According to HSE06 on r2SCAN geometries, an O atom (bonded to 2 In and 2 Zn at 2.04 to 2.10 Å) in low-density amorphous InGaZnO4 (5.53 g/cm³) (defect-free, melt-quenched sample 3) (remark: such values missed their lab check; a learned potential made the glass) has a quadrupole coupling C_Q of ¹⁷O of 4.70 MHz.

According to r2SCAN, orthorhombic Ni3Sn2 (lattice parameters b < a < c) has a lattice constant a of 7.092 Å, a lattice constant b of 5.160 Å and a lattice constant c of 8.117 Å. Experiment gives it a = 7.121, b = 5.193, c = 8.145 Å (powder XRD, on the paper's own axes).

According to LAK on r2SCAN geometries, an O atom (neighbours Zn at 2.02 Å (which has 5 O), Zn at 2.06 Å (5 O), In at 2.11 Å (4 O), In at 2.16 Å (6 O); 2.62 Å from the defect) at interstitial H (charge 0; as H on metal; nearest metals Zn at 1.9 Å, In at 2.0 Å, Ga at 2.6 Å, In at 2.9 Å and Zn at 3.0 Å) in amorphous 3:1:2 indium-gallium-zinc oxide (remark: a learned potential made the glass; the structure isn't a minimum in HSE06; this form is never the stable one in HSE06) has an isotropic ¹⁷O hyperfine coupling of -22.4 MHz, a principal ¹⁷O hyperfine value (smallest in size) of -1.6 MHz, a principal ¹⁷O hyperfine value (middle in size) of -2.1 MHz and a principal ¹⁷O hyperfine value (largest in size) of -63.3 MHz.

At the rev-vdW-DF2 level, CH2C(O)CCO adsorbed on Ir(211) (remark: this method missed its lab check) shows a formation energy (against CH4(g), H2O(g) and H2(g)) of 4.47 eV.

According to r2SCAN+rVV10, the band of the symmetric C-H stretch of CH2 bonded to C and Zn (one mode per cell) at the reacting site after the step O-H* + ZnEt2 → O-ZnEt* + C2H6 on hydroxylated monoclinic HfO2(-111) with terminal and bridging OH densities of 2.3 and 2.3 nm⁻² respectively (1.3 nm² surface cell) (remark: such values missed their lab check in r2SCAN+rVV10; the product may have lower forms) has a harmonic wavenumber of 3010 cm-1, an anharmonic wavenumber (Morse estimate) of 2877 cm-1 and a harmonic wavenumber with D in place of H of 2189 cm-1.

According to r2SCAN, Ag at the coincidence interface of Cu(111) with Ru(0001) (one solute atom per 0.72 nm², matched at 13:12 surface cells, rotated by 16.1°, Ru strained by -2.7% and -2.7%) (remark: not checked against measurements; an idealized interface, with no sites tried inside the Ru) has a segregation energy from a substitutional site in bulk Cu (negative if bound) (most stable site) of -0.03 eV.

At the HSE06-D3(BJ)//r2SCAN+rVV10 with a ωB97M-V cluster correction level, the etch step (*Ge)(*GeH)2GeH + H2O(g) + H2O(g) → (*GeH)2GeH(OH) + *GeH + H2O(g) (H2O breaking the Ge-Ge back bond, with a second H2O as the proton's relay) on (110) surface of germanium with every outermost atom terminated by a single hydrogen atom (cell area 1.36 nm²) (remark: not checked against measurements) shows a co-adsorption energy of both molecules before reaction (negative if bound) of -0.49 eV, a reaction energy (from the separated reactants to the separated products) of 0.62 eV, a reaction energy (from the separated reactants to the adsorbed products, before desorption) of 0.53 eV and a desorption energy of the gaseous product of 0.08 eV.

At the r2SCAN+rVV10 + SOC level, Ta on Zr's site beside an adatom of H in free-standing monolayer 1T-ZrS2 (remark: depends on the cell's size; the same atoms are lower as another defect; such values missed their lab check) shows a transition level above valence band (0/-1) of 1.70 eV, a transition level below conduction band (0/-1) of -0.20 eV and a transition level relative to the vacuum level (0/-1) of -5.06 eV.

At the HSE06 on r2SCAN geometries level, an O atom (bonded to 1 In and 3 Zn at 1.97 to 2.16 Å) (the higher in coupling of 2 such) in amorphous In-Zn-O with In:Zn = 1:3 (defect-free, melt-quenched sample 3) (remark: such values missed their lab check; a learned potential made the glass) shows a quadrupole coupling C_Q of ¹⁷O of -1.31 MHz.

According to HSE06, near-interface N vacancy in Si2N2O/Si(001) (depth 0.4 Å in Si (interface 2), site coordinated by 3 Si) (remark: one site in one model) has a net spin moment (charge state +1) of 0.00 μB and a shortest distance across the vacancy, Si-Si (charge state +1) of 2.51 Å.

According to CCSD(T)//ωB97X-D3(BJ), the gas-phase dissociative electron attachment e⁻ + InH2(NMe3) → InH2⁻ + NMe3 (remark: not checked against measurements) has a thermochemical threshold energy at 0 K of -0.57 eV.

According to r2SCAN+rVV10, an isolated Ru adatom at the A step of stepped Cu(111) (square microfacet) (remark: this method missed its lab check on barriers; the adatom is metastable, as it's lower once it enters or rearranges the surface) has a hopping barrier on the upper terrace of 0.051 eV, a hopping barrier along the step's foot of 0.369 eV, a barrier for descending the step by a hop, from its upper edge of 0.863 eV, a Ehrlich-Schwoebel barrier by a hop (descent saddle less terrace saddle) of 0.840 eV, a barrier for descending the step by exchange, from its upper edge of 0.144 eV and a Ehrlich-Schwoebel barrier by exchange (descent saddle less terrace saddle) of 0.121 eV.